DFT results

Calculations on ordered Sn0.5Si0.5O2 (space group P321) with DFT-PBE yield a ΔH_f of -1.86 eV per atom.
With DFT-PBE, we obtain for the (110) facet of AuCu I (12.0 Å film) a work function φ of 5.00 eV.
Calculations on Ti3ZrO8 (space group P-42m) with DFT-r2SCAN yield a density of 4.925 g/cm3, an avg. NN distance r_NN of 1.908 Å, an a-axis length of 4.862 Å, a c-axis length of 5.174 Å and a Ti–neighbour distance averaged over the 4 closest atoms of 1.903 Å.
Calculations on Ti2Fe3Ga (space group P63/mmc) with DFT (LDA) (remark: doubtful: it includes the strain energy of another functional's geometry) yield a ΔH_f of -0.41 eV per atom.
With WC, we obtain for the (110) surface of CoNiAl2 (space group P4/mmm) (6.1 Å film) (remark: doubtful: it includes the strain energy of another functional's geometry) a surface energy γ of 2.01 J/m2.
With PET-OMat-S (machine-learned potential), we obtain for V2Te3 (space group R-3) a ΔH_f of -0.31 eV per atom.
Calculations on TaNbCN (space group I-4m2) with DFT-r2SCAN yield a density of 11.40 g/cm3, an avg. NN distance r_NN of 2.203 Å, an a-axis length of 4.437 Å, a c-axis length of 8.878 Å, a Nb–neighbour distance averaged over the 6 closest atoms of 2.226 Å and a Ta–neighbour distance averaged over the 6 closest atoms of 2.212 Å.
Calculations on the (100) facet of CsCNS (space group Pnma) (8.2 Å film) with DFT-PBE yield an ionisation energy of 5.43 eV.
Calculations on the (001) facet of alpha-caesium perrhenate (7.3 Å film) with SevenNet-0 (machine-learned potential) yield a surface energy γ of 0.13 J/m2.
With DFT-PBEsol, we obtain for zircon-type ScPO4 (space group I41/amd) an ε_s of 11.4.
With SCAN, we obtain for the (001) surface of rock-salt RbBr (space group Fm-3m) (13.6 Å film) an electron affinity χ of 1.18 eV.
Experiment gives Rb2PtCl6 (Fm-3m) a volume of 26.81 Å³/atom (diffraction). Calculations on vacancy-ordered double perovskite rubidium chloroplatinate with DFT-PBE yield an atomic volume of 29.8 Å³ per atom.
With DFT-PBEsol, we obtain for ordered Sn0.5Si0.25Ge0.25O2 (space group Immm) a relative permittivity ε_r (electronic contribution, averaged over directions) of 4.342.
Calculations on a neutral P monovacancy in B2NP (space group R3m) (52-atom cell) with DFT-PBEsol yield a highest spin magnetic moment among all atomic sites of 0.343 μB.
Calculations on the (11-20) facet of InVC2 (space group R3m) (10.2 Å film) with revPBE yield an electron affinity χ of 3.66 eV.
With DFT-PBE, we obtain for L10 AgAu an atomic volume of 17.8 Å³ per atom.